Computed values

Q: What does LAK give for cubic CeS [Fm3̄m, no. 225]?
A: The mean atomic volume is 25.6 Å3/atom.
Measurements on it find a volume of 24.11 Å³/atom (diffraction).